[r2SCAN+rVV10] monoclinic K3InSb2 [No. 14]: mean atomic volume = 34.7 Å3/atom
[DFT-r2SCAN] Mn8CoNiPt6 [Fmm2]: mean atomic volume = 14.1 Å3/atom
[DFT-r2SCAN] orthorhombic ScGaTe2Se [No. 62]: mean atomic volume = 29.4 Å3/atom
[DFT-r2SCAN] monoclinic IrPbSnGe [No. 14]: mean atomic volume = 22.3 Å3/atom
[r2SCAN+rVV10] cubic Sn [No. 221]: mean atomic volume = 28.1 Å3/atom [experimental value: Sn (I41/amd): volume = 27.06 Å³/atom (298 K, diffraction)]
[DFT-r2SCAN] Yb6Cu23 [Fm-3m]: mean atomic volume = 14.9 Å3/atom
[DFT-r2SCAN] trigonal AlGeP [No. 156]: mean atomic volume = 21.4 Å3/atom
[DFT-r2SCAN] Co4IrPd4 [C2/m]: mean atomic volume = 13.3 Å3/atom
[r2SCAN+rVV10] tetragonal SiTe4O4F20 [No. 82]: mean atomic volume = 15.7 Å3/atom
[DFT-r2SCAN] rhombohedral YScO3 [No. 148]: mean atomic volume = 13.0 Å3/atom
[r2SCAN+rVV10] trigonal Ba3PtSe [No. 156]: mean atomic volume = 41.4 Å3/atom
[DFT-r2SCAN] tetragonal BaSrSc8Ru6Sb2 [No. 99]: mean atomic volume = 21.6 Å3/atom
[DFT-r2SCAN] TmRhGe [Pnma]: mean atomic volume = 18.0 Å3/atom
[DFT-r2SCAN] tetragonal Ru2TaSn [No. 139]: mean atomic volume = 16.0 Å3/atom
[DFT-r2SCAN] trigonal AlHfTe2 [No. 164]: mean atomic volume = 27.2 Å3/atom
[r2SCAN+rVV10] CsMgI3 [P63/mmc]: mean atomic volume = 40.1 Å3/atom
[r2SCAN+U] rhombohedral TlPbY15Ni15O56 [No. 166]: mean atomic volume = 10.9 Å3/atom
[DFT-HSE06] monoclinic Sc2V3O6 [No. 12]: mean atomic volume = 10.9 Å3/atom
[DFT-r2SCAN] Ba3Y4O9 [R32]: mean atomic volume = 17.1 Å3/atom
[DFT-r2SCAN] trigonal Sc6Al4B9 [No. 164]: mean atomic volume = 12.5 Å3/atom
[DFT-r2SCAN] τ-Ni20Al3B6: mean atomic volume = 9.6 Å3/atom
[DFT-HSE06] monoclinic Ba2Al2S5 [No. 15]: mean atomic volume = 26.3 Å3/atom
[DFT-r2SCAN] tetragonal MoO2 [No. 87]: mean atomic volume = 12.5 Å3/atom [experimental value: MoO2 (P21/c): volume = 10.96 Å³/atom (diffraction)]
[r2SCAN+rVV10] Cs6ZnAs2Te [R-3m]: mean atomic volume = 48.5 Å3/atom